Calculated properties

hybrid DFT (HSE06) gives the (001) surface of CsAlTe2 [C2/c] (11.9 Å film) a calculated minimum direct energy gap of 3.138 eV.
hybrid DFT (HSE06) predicts that SnAlBaH [No. 156] has a calculated minimum direct energy gap of 1.638 eV and a hole conductivity effective mass (directional harmonic mean) of 0.216 m₀.
Experiment gives ZnCdSe2 (alloy, F-43m) a band gap of 2.1 eV (experimental value quoted from Adachi's 2009 compilation). DFT (PBEsol) gives ZnCdSe2 [No. 31] a calculated minimum direct energy gap of 0.753 eV.
BEEF-vdW predicts that a (10-10)-oriented RhNaS2 surface [No. 164] (t_film = 9.3 Å) (remark: doubtful: the gap is so narrow that the bands may be crossed or inverted) has a calculated minimum direct energy gap of 0.128 eV.
DFT (r2SCAN) gives BeHg2Te3 [Cmc21] a calculated minimum direct energy gap of 0.769 eV.
HISS gives a (100)-oriented BiPbO2F surface [No. 11] (t_film = 12.3 Å) a calculated minimum direct energy gap of 4.269 eV.
hybrid DFT (HSE06) predicts that a (11-20)-oriented Y2CN2O2 surface [No. 164] (t_film = 5.5 Å) has a calculated minimum direct energy gap of 3.713 eV.
hybrid DFT (HSE06) predicts that a (010)-oriented BeK2O2 surface [No. 14] (t_film = 5.7 Å) has a calculated minimum direct energy gap of 2.940 eV.
mBEEF predicts that a (010)-oriented Al3InP4 surface [No. 8] (t_film = 5.9 Å) has a calculated minimum direct energy gap of 1.725 eV.
vdW-DF-cx gives a sheet of ScPoBr [No. 59] (2-layer) a calculated minimum direct energy gap of 0.368 eV.
hybrid DFT (HSE06) predicts that AlIrNbLi [No. 216] has a calculated minimum direct energy gap of 1.519 eV.
sX-LDA predicts that a (100)-oriented ZnCd2SeTe2 surface [No. 36] (t_film = 13.2 Å) has a calculated minimum direct energy gap of 1.944 eV.